According to HISS, Mo4W3Nb2 (space group P-3m1, #164) (+1% (0001) biaxial strain) has a density of states N(E) averaged over approximately EF ± 0.2 eV of 0.280 states/eV per atom, an E_strained − E_unstrained of 4.351 meV per atom and a mean in-plane stress (negative in compression) of 4.389 GPa.
According to EAM (force field), PdTi2Zr (space group P4/mmm, #123) (remark: doubtful: it relaxed to a cell whose proportions differ from the given one's by over 8%) has a G_VRH of 27.33 GPa, a Young's modulus (Voigt–Reuss–Hill average) of 76.66 GPa, a C11 of 135.9 GPa, a C12 of 130.4 GPa, a C13 of 125.5 GPa and a C33 of 144.7 GPa.
At the PBEsol level, AgBaBSe3 (space group C2/m, #12) (at a pressure of 6 GPa) shows a volume per atom of 22 Å³/atom.
At the HSE06 level, NbFr2SeICl4 (space group I4mm, #107) shows a theoretical E_gap of 2.1 eV.
At the PET-OMat-S (machine-learned potential) level, AlNiMoW (space group F-43m, #216) shows a formation energy from the elements of 0.0 eV per atom.
At the HSE06 level, MgCaO2 (space group P4/nmm, #129) shows a theoretical minimum direct band gap of 4.603 eV.
At the BLYP+U level, FeNbO4 (space group Pnc2) (remark: not the ground state) shows a theoretical E_gap of 1.7 eV. Measurements on FeNbO4 (phase not stated) find an optical gap of 2.05 eV (indirect, photoelectrolysis quantum efficiency).
At the PBEsol level, TiSnO3 (space group P2_1/m, #11) shows a theoretical E_gap of 2.0 eV. Experiment gives TiSnO3 (R-3) a band gap of 1.82 eV (powder, diffuse reflectance).
At the PBEsol level, spinel Ga2ZnO4 (space group Fd-3m, #227) (uniaxial [111] strain of -1.5%, laterally clamped) shows an E_strained − E_unstrained of 2.470 meV per atom and a uniaxial stress σ (positive in tension) of -5.129 GPa.
According to PET-MAD-S 1.6 (machine-learned potential), FrCsAgInCl6 (space group F-43m) has a volume per atom of 29 Å³/atom.
According to rVV10, Ga3Cd3Te2SeI3 (space group P31m, #157) has a bulk modulus K of 23 GPa.
At the PBEsol level, orthorhombic NiSi (space group Pnma, #62) (uniaxial [001] strain of -3%, laterally clamped) shows a density of states N(E) averaged over approximately EF ± 0.2 eV of 0.230 states/eV per atom, an E_strained − E_unstrained of 8.673 meV per atom and a uniaxial stress σ (positive in tension) of -8.115 GPa.
At the PET-MAD-S 1.6 (machine-learned potential) level, Rh4VMg3 (space group R-3m, #166) shows a bulk modulus K of 141 GPa.
At the HSE06 level, In5P3S3 (space group Pmm2, #25) shows a theoretical E_gap of 1.5 eV.
At the PBEsol level, HfZrAsP (space group P-6m2) shows a lowest zone-center optical phonon frequency (negative if imaginary) of 90.07 cm^-1, a phonon resistivity ρph perpendicular to c at T = 300 K of 20.43 μΩ·cm, a phonon-limited electrical resistivity ρc at 300 K of 30.89 μΩ·cm, an EPC constant λ of 0.152 and a conduction-electron mean free path at 300 K of 14.65 nm.
At the PBEsol level, TiWSi (space group Pmmn, #59) shows a formation energy from the elements of -0.5 eV per atom.